Computed values

compound & space group & case & method & remark & result & expt. \\
\hline
Cr8PaTiSn7As7O48 & C2 & - & r2SCAN+U & the magnetic order is undecided & highest magnetic moment on any atom 2.43 Bohr magnetons; saturation magnetisation μ_0M_s 0.00 T; E(lowest non-FM order) − E(FM) -1 meV per magnetic atom & - \\
ZrIrSi & Pnma & - & DFT-PBEsol & - & density 10.93 g cm⁻³; energy relative to the most stable decomposition products -119 meV/atom; total DOS at the Fermi energy 0.61 per eV per atom & - \\
La2S3 & Pnma & - & r2SCAN+rVV10 & - & density 4.96 g cm⁻³; energy relative to the most stable decomposition products 6 meV/atom; E$_{coh}$ per atom 6.07 eV/atom & density 4.93 g/cm³ (type A); La2S3 (phase not stated): cohesive energy 6.04 eV per atom (heats of formation) \\
Ga2S3 & P63cm & P on S's site & the study of a defect (r2SCAN, along one configuration coordinate) & - & room-temperature spectral width of the acceptor emission 0.46 eV; total Huang-Rhys (HR) factor of the defect centre 26.1 & - \\
tantalum diantimonide (TaSb$_2$) & C2/m & - & DFT-r2SCAN & - & formation energy from the elements -0.18 eV/atom & - \\
Sr$_8$Bi$_3$SbTe$_2$ & Pm & neutral Va$_{\mathrm{Te}}$ center, Te-rich & r2SCAN+rVV10 & - & E$_f$ 4.14 eV & - \\
hafnium oxide (HfO$_2$) & C2/m & - & DFT-r2SCAN & - & formation energy from the elements -3.72 eV/atom & HfO2 (phase not stated): formation enthalpy -1094 kJ/mol \\
Ru$_4$Ta$_3$O$_{14}$ & P4$_2$/mnm & - & DFT-r2SCAN & - & magnetic moment 0.00 Bohr magnetons per atom & - \\
α-boron suboxide & - & - & RPA on RPBE's orbitals, for r2SCAN's lowest face & - & surface energy γ (RPA) 2.98 J/m2 & - \\
Cr$_{22}$VReO$_{72}$ & Pm & - & DFT-HSE06 & - & computed VBM–CBM gap 2.01 eV & - \\
ScHf$_2$N$_3$ & P$\bar{3}$m1 & (10$\bar{1}$2) facet & DFT-r2SCAN & - & surface energy γ 1.64 J/m2 & - \\
LaPtAuSn2 & P21/m & (011) surface & DFT-r2SCAN & - & surface energy γ 1.01 J/m2 & - \\
La$_3$CSb & P6$_3$/mmc & (11$\bar{2}$0) facet & DFT-r2SCAN & - & work function 2.81 eV & - \\
In4GeTe4 & I-43m & - & r2SCAN+rVV10 & - & bulk modulus B 26 GPa & - \\
CsHfVO$_5$ & Pna2$_1$ & - & DFT-r2SCAN & - & density 5.25 g cm⁻³; energy relative to the most stable decomposition products 10 meV/atom; E$_{coh}$ per atom 6.25 eV/atom & - \\
PtSiS & Pbca & - & r2SCAN+rVV10 & - & magnetic moment 0.00 Bohr magnetons per atom & - \\
calcite-type vanadium borate & - & - & r2SCAN+U & - & magnetic moment 0.40 Bohr magnetons per atom & net moment 0.362 μB/atom (from static magnetisation) \\
CuP15 & P21/c & no spin & DFT-r2SCAN & - & density 2.48 g cm⁻³; E$_{coh}$ per atom 3.46 eV/atom & - \\
Ta2Ru4SnGe & P-3m1 & - & DFT-r2SCAN & - & magnetic moment 0.00 Bohr magnetons per atom & - \\
Fe$_5$V(PO$_4$)$_6$ & R3 & - & r2SCAN+U & - & average volume per atom 11.9 Å^3/atom & - \\
Ca$_{15}$GeSe$_6$S$_{10}$ & Im$\bar{3}$m & P$_{\mathrm{S}}$ center & r2SCAN+rVV10, against HSE06's band edges & - & dopant acceptor ionization energy E$_A$ − E$_V$ 0.95 eV; deepest defect level measured from the nearest band edge 0.95 eV & - \\
Zr$_9$Ta$_2$C$_{10}$O$_2$ & P$\bar{3}$m1 & - & DFT-r2SCAN & - & magnetic moment 0.00 Bohr magnetons per atom & - \\
CdZn$_4$Be$_3$Se$_8$ & Cmm2 & carriers: holes & HSE06 with spin-orbit coupling where it matters, at 300 K & - & hole density-of-states effective mass (HSE06) 0.52 mₑ & - \\
KCuZrS$_3$ & Cmcm & - & DFT-HSE06 & - & computed min. direct gap 1.51 eV; computed E$_g$^SOC 1.46 eV & band gap 1.4 eV (powder, diffuse reflectance), optical gap 1.4 eV (at an unstated temperature, by diffuse reflectance, on a powder) \\